According to HSEsol, BiZn₂VO₆ in P1̄ has a calculated Eg^dir of 4.17 eV, a calculated energy gap including spin-orbit interaction of 4.07 eV, a mass density of 6.35 g/cm^3 and an energy relative to competing phases of 7 meV atom⁻¹. In experiments on BiZn2VO6 (P-1), the band gap is 2.4 eV (powder, diffuse reflectance).
According to r2SCAN+rVV10, the (211) surface plane of Co₂NbGa in P4/mmm has a WF of 4.25 eV.
According to r2SCAN meta-GGA, Rb₂Zn₅As₄ in Cmcm has a bulk modulus B0 of 51 GPa.
According to r2SCAN meta-GGA, LaNi2Zn3 in P6/mmm has a volume of 16.1 Å³/atom.
According to r2SCAN+rVV10, sodium lanthanum sulfide in I4₁/amd has a magnetic moment of 0.00 μB/atom.
According to a Pourbaix diagram (r2SCAN, with tabulated energies of ions and oxides), HfZr2C3 in P-3m1 (pH: 7) has a thermodynamic driving force for aqueous decomposition at pH 7 and a potential of 1.23 V of 6.66 eV/atom, a fraction of non-O, non-H atoms dissolved or released as gas at pH 7 and 1.23 V of 50 % and a volume ratio of oxygen-containing solid products to the parent phase at pH 7 and 1.23 V of 1.4.
According to HSE06 hybrid DFT, ZnCoFe₄O₈ in R3m has a calculated electronic band gap of 1.90 eV. In the lab, ZnCoFe4O8 (alloy, Fd-3m) shows a band gap of 1.31 eV (diffuse reflectance).
According to r2SCAN meta-GGA, the (120) surface plane of calcium metagermanate perovskite in Pnma has an ionization potential of 6.84 eV.
According to r2SCAN meta-GGA, cesium stannate in Cmcm has a shear modulus of 19 GPa and a Young's modulus of 49 GPa.
At the Boltzmann equation in PET-OMat, on a structure that the potential relaxed and DFT didn't level, La₃Re₂O₁₀ in C2/m (temperature: 300) shows an average phonon linewidth as a percentage of frequency at room temperature from a BTE calculation with a machine learning potential (MLP) of 3.76 %, a wave-like tunneling fraction of κL at room temperature from the Boltzmann transport equation with a machine learning potential of 15.68 %, a 4-phonon scattering normalised by total scattering for heat-transporting modes at room temperature (phonon Boltzmann equation, MLFF) of 9.2 % and a cutoff MFP giving half of the total lattice thermal conductivity at room temperature by the BTE with a machine-learned force field of 14.6 nm.
According to r2SCAN meta-GGA, Ti₃Fe₅P₄ in Pm has a bulk modulus B0 of 171 GPa.
At the r2SCAN meta-GGA level, K2AgNbS4 in Fddd shows an enthalpy of formation of -1.19 eV/atom.